According to DFT (PBEsol), Ca2 O6 Ti1 Zr1 (P4mm, #99) has a density of 4.018 g/cm³, a mean distance to the nearest neighbour of 1.996 Å, a lattice constant a of 5.504 Å, a lattice constant c of 4.300 Å and a mean distance from the Ca site to its 12 nearest neighbours of 2.829 Å.
According to HSE06@PBE, greenockite (cadmium sulphide) has a computed smallest direct gap of 1.987 eV. Measurements on CdS (P63mc) find a band gap of 2.58 eV (at 1.3 K).
At the r2SCAN meta-GGA level, anatase hafnia (I41/amd, #141) (remark: doubtful: it includes the strain energy of another functional's geometry) shows an energy relative to the P21/c structure of 32.64 meV/atom.
At the AM05 level, O4 Ru1 V1 (Cmmm, #65) (remark: doubtful: it includes the strain energy of another functional's geometry) shows a formation energy of -1.86 eV per atom.